Simulation summary

Within GFN1-xTB (tight binding), Sn2GeCSi8 in Cm is found to have an atomic volume of 22.1 Å³ per atom. pyrite-type PdS2 in Pa-3, No. 205 was studied in PET-OMat-S (machine-learned potential), where its atomic volume equals 17.6 Å³ per atom. In experiments on PdS2 (Pbca), the volume is 18.99 Å³/atom (diffraction). Within PET-OMAD-S (machine-learned potential), SrCaF4 in R-3m, No. 166 is found to have an atomic volume of 14.6 Å³ per atom. Pb6TeS2Se3 in Cm, No. 8 was studied in PBE, where its atomic volume equals 31.0 Å³ per atom. VAlTe4 in P2/m, No. 10 was studied in PBE+D3(BJ), where its atomic volume equals 25.3 Å³ per atom. Fe2Co2PtNi in Amm2 was studied in PET-OMat-S (machine-learned potential), where its atomic volume equals 12.0 Å³ per atom. Within MACE-MPA-0 (machine-learned potential), SrPtAs in P63/mmc is found to have an atomic volume of 24.0 Å³ per atom. Ga4TeSe2S in Cm, No. 8 was studied in rVV10, where its atomic volume equals 26.3 Å³ per atom. Ca4Si5Ge3 in R3m, No. 160 was studied in r2SCAN, where its atomic volume equals 23.0 Å³ per atom. In2Zn4AgCuSe8 in Amm2, No. 38 was studied in PET-MAD-S 1.6 (machine-learned potential), where its atomic volume equals 24.4 Å³ per atom. Sn3Si in P-4m2, No. 115 was studied in PET-OMat-S (machine-learned potential), where its atomic volume equals 32.2 Å³ per atom. Within MACE-MPA-0 (machine-learned potential), Pt2GeSi in Pmn2_1, No. 31 is found to have an atomic volume of 16.0 Å³ per atom. In2O3 in Pbcn was studied in PBE, where its atomic volume equals 12.9 Å³ per atom. Experiment gives In2O3 (R-3c) a volume of 12.61 Å³/atom (diffraction). Within PET-MAD-S 1.6 (machine-learned potential), Au is found to have an atomic volume of 17.8 Å³ per atom. As measured, it has a volume of 16.88 Å³/atom (293 K, diffraction). antifluorite Li2Se in Fm-3m was studied in PBE+D3, where its atomic volume equals 17.2 Å³ per atom. When it is measured, the volume is 18.05 Å³/atom (diffraction). K5AuP2 in P63/mmc was studied in PET-OMAD-S (machine-learned potential), where its atomic volume equals 31.6 Å³ per atom. As measured, K5AuP2 (P63/mmc) has a volume of 32.18 Å³/atom (diffraction). LaCa in Pm-3m, No. 221 was studied in PBEsol, where its atomic volume equals 37.5 Å³ per atom. Within PBEsol, TiSiO4 in P2, No. 3 is found to have an atomic volume of 15.9 Å³ per atom. Al6AuPtLa2 in Cm, No. 8 was studied in MACE-MPA-0 (machine-learned potential), where its atomic volume equals 20.7 Å³ per atom. MnCd2S3 in Imm2, No. 44 was studied in MACE-MPA-0 (machine-learned potential), where its atomic volume equals 24.8 Å³ per atom. BeNaAs in P6_3/mmc, No. 194 was studied in PBEsol, where its atomic volume equals 18.5 Å³ per atom. Measurements on BeNaAs (P63/mmc) find a volume of 18.85 Å³/atom (diffraction). ZnSn3O4 in Cmmm, No. 65 was studied in PBEsol, where its atomic volume equals 14.0 Å³ per atom. Si4Ge3C in P-43m, No. 215 was studied in PW91, where its atomic volume equals 18.6 Å³ per atom. La4HfZr2O12 in R-3 was studied in MACE-MPA-0 (machine-learned potential), where its atomic volume equals 14.0 Å³ per atom. SnGe4Te5 in Cm, No. 8 was studied in PBE, where its atomic volume equals 29.8 Å³ per atom. Within SevenNet-l3i5 (machine-learned potential), HgNiRb3KO4 in Amm2, No. 38 is found to have an atomic volume of 24.0 Å³ per atom. Zr3CN2 in P-3m1, No. 164 was studied in PET-MAD-S 1.6 (machine-learned potential), where its atomic volume equals 12.5 Å³ per atom. Within MACE-MPA-0 (machine-learned potential), Ga2Al3AsSb4 in R3m is found to have an atomic volume of 28.5 Å³ per atom. Within MACE-MPA-0+D3(BJ) (machine-learned potential), monoclinic ZrO2 in P21/c is found to have an atomic volume of 12.1 Å³ per atom. Experiment gives it a volume of 11.74 Å³/atom (diffraction). Within PW91, rock-salt PbTe in Fm-3m is found to have an atomic volume of 35.1 Å³ per atom. As measured, it has a volume of 33.60 Å³/atom (diffraction). Within LDA+U, GeTiO4 in P312, No. 149 is found to have an atomic volume of 19.4 Å³ per atom. CdZnO2 in Pmc21 was studied in SevenNet-l3i5 (machine-learned potential), where its atomic volume equals 14.6 Å³ per atom.